DFT results

With r²SCAN, we obtain for SrCaMnN3 (Cc) an enthalpy of formation of -0.86 eV atom⁻¹.

Calculations on thallium cadmium triiodide (TlCdI3) (Pnma) with HSEsol yield an enthalpy of formation of -0.69 eV atom⁻¹.

Calculations on VIrPt2 (P4/mmm) (non-spin-polarized) with r²SCAN yield an enthalpy of formation of -0.42 eV atom⁻¹.

With r²SCAN, we obtain for K2PdI3Br3 (R3m) an enthalpy of formation of -0.97 eV atom⁻¹.

Calculations on WMoO4 (Cmmm) with r2SCAN+U yield an enthalpy of formation of -2.11 eV atom⁻¹.

With r²SCAN, we obtain for PdPt8Pb (I4/mmm) an enthalpy of formation of -0.06 eV atom⁻¹.

With r²SCAN, we obtain for ordered Rb0.75K1.25O (Cm) an enthalpy of formation of -1.12 eV atom⁻¹.

Calculations on Li2Sr3FeN3 (Pmmm) with r²SCAN yield an enthalpy of formation of -0.61 eV atom⁻¹.

Calculations on CaVO2 (Fd-3m) with r²SCAN yield an enthalpy of formation of -2.71 eV atom⁻¹.

Calculations on Mg2NCl (I-42d) with HSE06 yield an enthalpy of formation of -1.13 eV atom⁻¹.

When SnSe (Pnma) is measured, the formation enthalpy is -83.27 kJ/mol (298 K, Knudsen effusion mass spectrometry). With HSEsol, we obtain for stannous selenide (SnSe) (Pm-3m) an enthalpy of formation of -0.16 eV atom⁻¹.

With PBE, we obtain for Mn4Pt5Ga (Amm2) an enthalpy of formation of -0.37 eV atom⁻¹.

Calculations on SrBe2(BO3)(PO4) (Pc) with r²SCAN yield an enthalpy of formation of -2.90 eV atom⁻¹.

Calculations on LaAu2Sn (Fm-3m) with r²SCAN yield an enthalpy of formation of -0.74 eV atom⁻¹.

Calculations on CsCl-type YIn with r²SCAN yield an enthalpy of formation of -0.60 eV atom⁻¹.

With r2SCAN+U, we obtain for NiRuO3(OH) (Pm) an enthalpy of formation of -1.11 eV atom⁻¹.